Calculations on CrB₄ (Immm, #71) (-0.8% uniaxial strain along [100]) with revTPSS yield an electronic DOS in a window of about ±0.2 eV centered on the Fermi energy of 0.096 states/eV per atom.

Calculations on rhombohedral LaFeO3 (R-3c) (-1.2% biaxial strain in the (0001) plane) with DFT (r2SCAN) yield a mean atomic volume of 12.0 Å^3/atom. Measurements on unstrained LaFeO3 (Pnma) find a volume of 12.11 Å³/atom (diffraction).

Calculations on marcasite-type RuN₂ (+1.5% uniaxial strain along [001]) with r2SCAN-L (remark: doubtful: the average over energy may be far from the value at the Fermi level itself, and can even change the other way) yield an electronic DOS in a window of about ±0.2 eV centered on the Fermi energy of 0.419 states/eV per atom.

Calculations on Hf₂AgNi₃Al₂ (P4̄m2, #115) with DFT (PBEsol) yield an electronic DOS in a window of about ±0.2 eV centered on the Fermi energy of 0.632 states/eV per atom.

With hybrid DFT (HSE06), we obtain for KSeAsS (Cc, #9) a theoretical E_gap of 2.38 eV.

Calculations on ScAgCuIn (F4̄3m, #216) with DFT (LDA) yield a formation enthalpy of -0.35 eV per atom.

With PET-OMAD-S (machine-learned potential), we obtain for Sn₃Ge₃S₄Te₂ (Cm, #8) an elastic Debye temperature θ_D of 210.5 K.

Calculations on RbGaTe₂ (I4/mcm, #140) with rVV10 yield a directional harmonic mean hole mass ⟨1/m_h*⟩⁻¹ of 0.658 m0.

Calculations on Al₅P₂As₂Sb (R3m, #160) (at 6 GPa) with DFT (PBEsol) (remark: without LO-TO splitting) yield an ω_max(Γ) of 466 cm^-1.

Calculations on TaRu₂ (I4/mmm, #139) with HISS+SOC yield a theoretical E_gap of 0.00 eV.

With hybrid DFT (HSE06), we obtain for Sc2AlO (P63/mmc) (remark: without LO-TO splitting) an ω_max(Γ) of 433 cm^-1.

With HSE12s, we obtain for LaZnSi (P6₃/mmc, #194) an elastic tensor component C33 of 121.2 GPa, an elastic tensor component C44 of 62.74 GPa, a Hill-averaged Poisson ratio of 0.189, an aggregate compressional wave velocity V_P of 5.344 km/s, a polycrystalline shear wave velocity of 3.311 km/s and an elastic Debye temperature θ_D of 383.8 K.